Within HSE06, orthorhombic ordered GaAs0.6P0.4 (Cmc21) is found to have a computed band gap E_g of 1.66 eV. Experiment gives GaAs0.6P0.4 (alloy, F-43m) a band gap of 1.91 eV (300 K).

Within r2SCAN, Pd11Si4F4 (P21) (no spin) is found to have a V/N of 17.3 Å3/atom.

tetragonal Ni4Pd4Te (I4/mmm) was studied in r2SCAN, where its ρ equals 10.44 g/cc, its E_hull (compound itself excluded from the hull) equals 154 meV atom⁻¹, its cohesive energy per atom equals 4.12 eV atom⁻¹ and its N(E_F) equals 0.80 per eV per atom.

monoclinic Ga2CrO5 (Cc) was studied in r2SCAN+U, where its ΔH_f equals -2.08 eV atom⁻¹.

The (01-1) surface of GaAl2V3O12 (P-1) was studied in r2SCAN, where its surface formation energy equals 0.56 J m⁻².

orthorhombic Co3C2 (Pnma) was studied in r2SCAN, where its ρ equals 8.17 g/cc, its E_hull (compound itself excluded from the hull) equals 405 meV atom⁻¹, its cohesive energy per atom equals 5.48 eV atom⁻¹ and its N(E_F) equals 0.53 per eV per atom.

Within r2SCAN+U, Zn7FeScO10 (Pm) is found to have a V/N of 11.7 Å3/atom.

HfFeRh2 (I4/mmm) was studied in r2SCAN, where its rigidity modulus equals 45 GPa and its modulus of elasticity equals 126 GPa.

Sr2ScO3Cl (C2/m) was studied in r2SCAN+rVV10, where its ΔH_f equals -3.33 eV atom⁻¹.

Within r2SCAN, monoclinic Ag2ScRuO5 (C2/m) is found to have a ΔH_f of -1.51 eV atom⁻¹.

The (001) surface of LiB2C5N (Pnma) was studied in r2SCAN, where its surface formation energy equals 0.06 J m⁻².

Within r2SCAN+rVV10, monoclinic SnGe2O5 (P21/c) is found to have a ρ of 6.24 g/cc, an E_hull (compound itself excluded from the hull) of 49 meV atom⁻¹ and a cohesive energy per atom of 4.98 eV atom⁻¹.